Calculated properties

| compound | symmetry | case | observed | method | remark | result |
|---|---|---|---|---|---|---|
| Cd2FeCoBr8 | - | sheet | - | LDA | - | magnetic moment 0.58 μB per atom |
| HfO2 | Pca21 | (100) surface, 13.2 Å film | - | LDA | doubtful: it includes the strain energy of another functional's geometry | surface formation energy 2.08 J/m² |
| AgCuS | Cmcm | - | - | LAK | doubtful: it includes the strain energy of another functional's geometry | E_f -0.27 eV/atom |
| TiPdSi2 | P21/m | (010) surface, 3.5 Å film | - | PBE | - | vacuum work function 4.55 eV |
| SrPbTi2O6 | Pmm2 | nitrogen incorporated on the oxygen sublattice (site 2 of 4), dopant: N, 8.33% | - | PBEsol | - | total spin moment m_s of the cell 1 μ_B; largest atomic spin magnetic moment 0.403 μ_B |
| Al3PSb2 | Cm | - | - | PBEsol | - | lattice parameter along the a axis 7.248 Å; lattice parameter b 12.59 Å; lattice constant c 4.188 Å |
| Zr2Si | I4/mcm | gallium incorporated on the silicon sublattice, 1/8 substitution | - | PBEsol | - | lattice parameter along the a axis 6.565 Å; lattice constant c 5.285 Å; mean dopant-site bond length (CN = 10) 2.791 Å; relative change in mean atomic volume 0.570 % |
| GeSi5(11-20) surface | P3m1 | 7.8-Å-thick slab passivated with hydrogen | - | r²SCAN | doubtful: it includes the strain energy of another functional's geometry | surface energy γ relative to the bulk crystal and gas-phase H2 0.162 J/m² |
| Ba4Sr | I4/m | - | - | PBEsol | - | E_f 0.00 eV/atom |
| Ir2Ni | - | (0001) film, about 13 Å thick ({111} on the underlying cubic axes), with Pd for the outermost Ir | - | PBE | - | vacuum work function 5.11 eV |
| Ti3Ta2NbC6 | P2/m | - | - | PBE | doubtful: it includes the strain energy of another functional's geometry | ΔH_mix relative to TiTaC2 (P2/m) and TiNbC2 (P2/m) -1.192 meV per atom |
| Hf2ZrSe6 | C2/m | 2D sheet, 3-layer stack | - | PBEsol | - | electron affinity 5.29 eV |
| NbTi3Si2Ge2 | Pm | - | - | PBE+rVV10L | - | density of states within about 0.4 eV of the Fermi energy 0.597 states/eV per atom |
| ZrGeO4(100) surface | C2/m | 5.6 Å thick layer | - | PBEsol | - | electron affinity 3.05 eV |
| SnO2 | P3_121 | - | SnO2 (P42/mnm): volume = 11.91 Å³/atom (diffraction) | r²SCAN | - | volume 16.7 Å³/atom |
| Tl3NbSe4 | I-43m | molybdenum incorporated on the niobium sublattice, 1/4 substitution | - | PBE | - | calculated largest energy gap near the Fermi level 1.618 eV; calculated HOMO-LUMO energy gap ΔE_HL 0.000 eV |
| Ge3SSeTe(11-20) surface | P3m1 | 7.9 Å thick layer | - | PBEsol | - | mean nearest-neighbor separation 2.546 Å; slab thickness between the outermost nuclei 6.474 Å; minimum interatomic distance 2.434 Å |
| macedonite (PbTiO3) | - | - | - | LDA | - | calculated largest energy gap near the Fermi level 1.660 eV; calculated HOMO-LUMO energy gap ΔE_HL 1.660 eV |
| AuCuSn2 | Pnnm | - | - | PBEsol | - | density of states within about 0.2 eV of the Fermi energy 0.338 states/eV per atom |
| GaAl2N2As(100) surface | I-4m2 | 5.1 Å thick layer | - | LDA | - | calculated bandgap 0.00 eV |
| NiO8ICl | R3 | N substituting for O (site 2 of 4), 1 in 24 | - | rVV10 | - | total spin moment m_s of the cell 5 μ_B; largest atomic spin magnetic moment 1.501 μ_B |
| ordered Sb2Se1.5Te1.5 | - | bismuth incorporated on the tellurium sublattice (site 2 of 3) in a sheet, dopant: Bi, 16.7% | - | PBE | doubtful: the moment doesn't fit the electron count, so bands are partly filled on this k-mesh | total spin moment m_s of the cell 0.773 μ_B; largest atomic spin magnetic moment 0.084 μ_B |
| Zn2SnO4 | Pbam | (010) surface, 4.9 Å film | - | r²SCAN | - | mean nearest-neighbor separation 1.921 Å; slab thickness between the outermost nuclei 3.103 Å; minimum interatomic distance 1.889 Å |
| Ni3S2(0001) surface | R32 | 9.3 Å thick layer | - | PBE | - | vacuum work function 5.25 eV |
| C15 HfNi2 | Fd-3m | gold incorporated on the nickel sublattice, 1/16 substitution | - | r²SCAN | doubtful: it includes the strain energy of another functional's geometry | substitutional energy 0.49 eV |
| Hf3TiO8 | I-42m | neutral O vacancy (4-fold site), 24-atom cell | - | LDA | - | largest displacement of a host atom 0.221 Å |
| CrBr3 | - | 2D sheet | - | PBEsol | - | largest atomic spin magnetic moment 2.742 μ_B |
| MnZnCoGaN | Pmmm | - | - | PBE | - | density of states within about 0.4 eV of the Fermi energy 0.755 states/eV per atom; spin polarization around the Fermi energy 11.29 %; largest atomic spin magnetic moment 2.834 μ_B; ΔH_mix relative to Mn2CoGaN (P4/mmm) and Zn2CoGaN (P4/mmm) 61.00 meV per atom |
| NiAl3 | Cmmm | - | - | r²SCAN | - | density of states within about 0.4 eV of the Fermi energy 0.406 states/eV per atom |
| ordered Hf0.5Ti0.5O2 | P2_1/m | - | HfTiO4 (orthorhombic alpha-PbO2 type, disordered, Pbcn): formation enthalpy = -2034 kJ/mol (powder, 298 K, oxide-melt solution calorimetry with tabulated oxide enthalpies) | PBE | doubtful: it includes the strain energy of another functional's geometry | E_f -3.16 eV/atom |
| ordered Sc0.25Al0.75N | Pm-3m | - | - | MACE-MPA-0+D3(BJ) (machine-learned potential) | - | volume 9.2 Å³/atom |
| Al6C3N2 | R-3m | neutral Al vacancy (next to 1 C and 3 N), 33-atom cell | - | PBE | doubtful | total spin moment m_s of the cell 0.125 μ_B; largest atomic spin magnetic moment 0.025 μ_B |